First-principles data

Q: What does r2SCAN+rVV10 give for SbFeO$_{3}$ (R3m) ([0001] axis strained uniaxially by +1.5%)?
A: The hole mass (harmonic mean over directions) is 1.396 m_e and the largest spin moment on one atom is 3.979 μB.

Task: estimate the LDA result for Mn$_{4}$Bi$_{3}$As (P-6m2) (cell parameters taken from Mn$_{4}$Sb$_{3}$As).
Answer: theoretical band gap 0.00 eV

Task: estimate the rev-vdW-DF2 result for CoSnH$_{3}$ (Cmcm).
Answer: volume 10.5 Å³/atom

Task: estimate the MACE-MPA-0 (machine-learned potential) result for TiTaSi$_{2}$ (P-6m2) (remark: without LO-TO splitting).
Answer: highest zone-center phonon 233 cm-1

Q: What does GFN1-xTB (tight binding) give for CSi5N8 (I-4) (-0.5% uniaxial strain along [001])?
A: The electron effective mass is 0.97 m_e.

Q: What does MACE-MPA-0 (machine-learned potential) give for In5GaN6 (Cm) (+1.6% uniaxial strain along [001], other dimensions held)?
A: The energy relative to the unstrained cell is 2.278 meV/atom and the uniaxial stress, positive in tension is 2.955 GPa.

Task: estimate the PBE result for YSc$_{6}$GaN$_{8}$ (Pmm2).
Answer: theoretical smallest direct gap 0.234 eV

Q: What does PBEsol give for a sheet of ZrS2?
A: The lowest optical phonon at the zone centre (negative if imaginary) is 158.9 cm⁻¹.

In the lab, MgO (Fm-3m) shows a volume of 9.34 Å³/atom (diffraction).
Task: estimate the SevenNet-l3i5 (machine-learned potential) result for sodalite-type magnesium oxide.
Answer: volume 15.0 Å³/atom

Q: What does rev-vdW-DF2 give for CdSnSe$_{2}$ (P4mm)?
A: The lattice constant a is 5.252 Å, the lattice constant c is 3.942 Å, the density is 5.943 g/cm³ and the mean distance to the nearest neighbour is 2.771 Å.

In experiments on In0.5Ga0.5N (alloy, wurtzite, P63mc), the band gap is 1.75 eV (film, 295 K, optical absorption).
Task: estimate the PBE+D3(BJ) result for ordered In$_{0.5}$Ga$_{0.5}$N (P-4m2) ([100] axis strained uniaxially by +2%).
Answer: theoretical smallest direct gap 0.166 eV

Q: What does r2SCAN+D4 give for Bi2SSeTe (R3m)?
A: The hole mass (harmonic mean over directions) is 0.542 m_e.

Q: What does LDA give for C14 Laves phase TiFe$_{2}$ (P6$_{3}$/mmc) ((0001) plane strained biaxially by -0.8%)?
A: The strain normal to the (0001) plane is 0.713 %.

Task: estimate the PET-MAD-S 1.6 (machine-learned potential) result for VMoZn$_{6}$ (P4/mmm).
Answer: volume 13.7 Å³/atom

Q: What does PBE give for Ta2Nb2CN3 (P3m1) (+1% biaxial strain in the (0001) plane)?
A: The density of states within about 0.2 eV of the Fermi level is 0.270 states/eV per atom, the energy relative to the unstrained cell is 4.477 meV/atom and the mean in-plane stress, positive in tension is 6.750 GPa.

Task: estimate the PBEsol result for Hf$_{2}$NbTi$_{2}$C$_{5}$ (Imm2) ((001) plane strained biaxially by -1%).
Answer: theoretical band gap 0.00 eV